Formula  Space group  Case  Theory  Remark  Result  experiment
GaPd6Ba2As  R-3m  -  MS-B86bl  doubtful: it includes the strain energy of another functional's geometry  ΔEf -0.7 eV/atom  -
Mn4Nb2GeSi  P4/mmm  -  PET-OMat-S (machine-learned potential)  -  mean atomic volume 13 Å³ per atom  -
Zr6Ge2N  P-31m  (11-20) plane strained biaxially by +2%, remaining dimensions unchanged  HSE06  -  theoretical energy gap 0.0 eV  -
VW3C2N2  P3m1  -  HSE06  -  theoretical energy gap 0.0 eV  -
Pd5Pt2Cr3  P4/mmm  -  PET-OMat-S (machine-learned potential)  -  mean atomic volume 14 Å³ per atom  -
Zr4Mg5  I4/mmm  +2% equibiaxial strain in (110)  EAM (force field)  -  mean atomic volume 22 Å³ per atom  -
BaMgYTaO6  F-43m  on the lattice of BaMgLaTaO6  PBEsol  -  theoretical energy gap 3.0 eV  -
Cd5Mg2STe6  Cm  -  HSE06  -  theoretical minimum direct band gap 1.773 eV  -
Cs2H2Te  C2/c  -  r2SCAN  doubtful  hole effective mass (harmonic mean over directions) 2.412 m_e  -
Ti3ZnLi2O8  P213  -  PBEsol  -  wavenumber of the lowest-lying optical phonon at the Brillouin zone centre (negative if imaginary) 94.03 cm⁻¹; average electronic part of the relative permittivity 4.993; isotropically averaged refractive index n(λ → ∞) 2.234; birefringence (ne − no) 0.000  -
Ta2Sn3Zr3N2  Fmmm  -  PBEsol  -  ΔEf -0.2 eV/atom  -
Pt2Co9Fe  P3m1  +3% equibiaxial strain in (11-20)  r2SCAN  -  theoretical energy gap 0.0 eV  -
C4H6N2S4  P-1  under 1 GPa pressure  TM  -  theoretical energy gap 1.0 eV  -
CoPd2ZrSi4  Pm  -  r2SCAN  -  a-axis lattice constant 5.707 Å; b-axis lattice constant 3.672 Å; cell parameter along the c axis 5.813 Å; density ρ 6.618 g/cm³; avg. NN distance rNN 2.359 Å; lattice parameter β (conventional cell) 101.7 deg  -
Pt3O8  R-3  -  PBEsol  -  mean atomic volume 11 Å³ per atom  -
N  P42/mnm  -  rev-vdW-DF2  -  theoretical energy gap 6.7 eV  N2 (Pa-3): optical gap 8.5 eV (film, 6 K, VUV absorption)
Mg4BeSe5  I-4  -  PBEsol+D3(BJ)  -  theoretical energy gap 2.8 eV  -
XeC2O4F2  C2/m  at 0.5 GPa  PET-OMat-S+D3(BJ) (machine-learned potential)  -  mean atomic volume 18 Å³ per atom  -
NbO  Pm-3m  -0.75% strain applied along the [111] axis  r2SCAN  -  DOS within ~0.2 eV of EF 0.333 states/eV per atom; strain-induced change in total energy 0.740 meV per atom; σ (uniaxial, tension positive) -2.369 GPa  -
Sc3O  R-3c  -  PBEsol  -  ΔEf -1.5 eV/atom  -
SnFe3  P63/mmc  -  PBEsol+DMFT  -  largest screened d-shell local moment in the paramagnetic phase 1.648 Bohr magnetons; largest instantaneous d-shell magnetic moment 2.250 Bohr magnetons; quasiparticle mass renormalization 4.332  -
Ga6PAs2Sb3  P1  -  PET-MAD-S 1.6 (machine-learned potential)  -  Debye characteristic temperature from elastic data 292.4 K  -
RuLa2LiO6  C2/m  -  SevenNet-l3i5 (machine-learned potential)  -  mean atomic volume 13 Å³ per atom  RuLa2LiO6 (P21/c): volume 12.20 Å³/atom (diffraction)
SnMoS2Se2  C2/m  -  rVV10  -  mean atomic volume 23 Å³ per atom  -